According to vdW-DF2, Cu4O3 in #141 has a spin moment per Cu atom of 0.43 μ_B. In the lab, Cu4O3 (I41/amd) shows an ordered moment of 0.46 μB (for Cu, on Cu²⁺, the only magnetic site, by neutron diffraction, on a natural single crystal).
At the revPBE level, chalcopyrite cadmium germanium arsenide shows an elastic stiffness c33 of 66.7 GPa, an elastic stiffness c44 of 35.3 GPa and an elastic stiffness c66 of 33.1 GPa. When it is measured, the C33 is 83.4 GPa (tetragonal, single crystal, 298 K), the C44 is 42.1 GPa (chalcopyrite, single crystal, 290 K, ultrasonic wave velocity) and the C66 is 42.3 GPa (single crystal).
At the vdW-DF3-opt2 level, tetragonal thallium indium ditelluride shows an a of 8.500 Å and a length of lattice vector c of 7.224 Å. In experiments on it, a = 8.478, c = 7.186 Å (diffraction).
According to HSE06+D3, CaF2 in Fm-3m has a formation enthalpy of -4.16 eV/atom. Measurements on it find a formation enthalpy of -290.3 kcal/mol.
According to LAK, vacancy-ordered double perovskite cesium tin(IV) bromide in #225 has a calculated min. direct gap of 1.80 eV.
At the r²SCAN level, elpasolite cesium silver antimony chloride shows a mean atomic volume of 30.7 Å3/atom. In the lab, it shows a volume of 30.32 Å³/atom (213 K, diffraction).
According to r²SCANh, calcite-type zinc carbonate has a shear modulus (isotropic average) of 60.0 GPa, an isotropic modulus of elasticity E of 157 GPa, an isotropic transverse contraction ratio of 0.311, an elastic stiffness c11 of 274 GPa, an elastic stiffness c12 of 120 GPa and an elastic stiffness c13 of 85.2 GPa.
According to MS2, L21 Ni2VGa has an a of 5.731 Å. In the lab, it shows a = 5.806 Å (diffraction).
According to PBE, pyrochlore lanthanum hafnium oxide has a mean atomic volume of 14.4 Å3/atom.
At the vdW-DF3-opt2 level, RbBa2P5O15 in #7 shows a mean atomic volume of 14.9 Å3/atom. In experiments on it, the volume is 14.94 Å³/atom (173 K, diffraction).
At the vdW-DF-cx level, PbCrO4 (lead chromate) in #14 shows a shear modulus (isotropic average) of 22.1 GPa, an isotropic modulus of elasticity E of 57.9 GPa, an isotropic transverse contraction ratio of 0.308, an elastic stiffness c11 of 113 GPa, an elastic stiffness c12 of 22.2 GPa and an elastic stiffness c13 of 32.0 GPa.
At the PBEsol level, CrSi (chromium monosilicide) in #198 shows a net spin moment of 0.00 μ_B/atom.
At the optB86b-vdW level, Ni in Fm-3m shows a compression modulus of 214 GPa. In experiments on it, the bulk modulus is 188 GPa (fcc, 0 K).
According to BLYP, filled skutterudite CeFe4P12 has an elastic stiffness c33 of 290 GPa, an elastic stiffness c44 of 113 GPa and an elastic stiffness c66 of 113 GPa.
According to vdW-DF-cx, scheelite-type barium tungstate has a shear modulus (isotropic average) of 25.7 GPa, an isotropic modulus of elasticity E of 67.8 GPa, an isotropic transverse contraction ratio of 0.318, an elastic stiffness c11 of 97.5 GPa, an elastic stiffness c12 of 57.6 GPa and an elastic stiffness c13 of 43.0 GPa.
According to B3LYP, gadolinium aluminate perovskite in #62 (remark: in its own antiferromagnetic order) has a net spin moment of 0.00 μ_B/atom.
At the CAM-B3LYP level, CoBr2 in P-3m1 (on the r2SCAN+U+rVV10 structure) shows a calculated band gap of 6.45 eV. In experiments on CoBr2 (P-3m1), the band gap is 3.0 eV (film, 1 layer, scanning tunnelling spectroscopy).
At the SCAN level, ZnTe (zinc telluride) shows an a of 6.089 Å. Experiment gives it a = 6.082 Å (zincblende, 298 K).
According to r²SCAN+rVV10, Cr3Si-type trimolybdenum silicide has a compression modulus of 270 GPa.
According to r²SCAN+D3, SrFe2As2 (Sr-122) in #139 (remark: without LO-TO splitting) has a maximum zone-center phonon frequency (no LO-TO splitting) of 264 cm^-1. In the lab, it shows a highest zone-centre phonon of 264 cm⁻¹ (tetragonal ThCr2Si2 type, 300 K, polarized Raman scattering).
According to PBE+D3, Co2Al5 in #194 has an a of 7.582 Å and a length of lattice vector c of 7.502 Å. Experiment gives it a = 7.656, c = 7.593 Å.
At the RPBE level, spinel LiTi2O4 in Fd-3m shows a mean atomic volume of 11.1 Å3/atom. In experiments on LiTi2O4 (Fd-3m), the volume is 10.55 Å³/atom (diffraction).
At the MS2 level, Li2B4O7 (dilithium tetraborate) in #110 shows a formation enthalpy of -2.47 eV/atom. Experiment gives it a formation enthalpy of -804 kcal/mol (298 K).
According to revTPSS, alpha-Zr in P63/mmc has a compression modulus of 99 GPa. Experimentally, Zr (P63/mmc) has a bulk modulus of 93.1 GPa (298 K, ultrasonic sound velocities).